Calculated properties

DFT (PBEsol) predicts that ordered Mg₀.₅Zn₀.₅Se (space group P3m1) has a Debye temperature from elastic constants of 245.8 K.
PBEsol+DMFT predicts that Pd₂Co (space group Immm) (+0.75% isotropic strain within the (001) plane) has a largest local d moment surviving at long times in the paramagnet of 1.875 μB and a largest instantaneous d-shell magnetic moment of 1.990 μB.
r²SCAN+rVV10 gives hafnium disulphide (space group P6₃/mmc) a calculated band gap of 0.42 eV. As measured, HfS2 (1T octahedral layered, P-3m1) has a band gap of 1.96 eV.
DFT (PBEsol) predicts that triiron tetraselenide (space group C2/m) has a shortest bond length from Fe to its first coordination sphere of 2.317 Å and a longest Fe–X distance (X = first-shell neighbor) of 2.984 Å.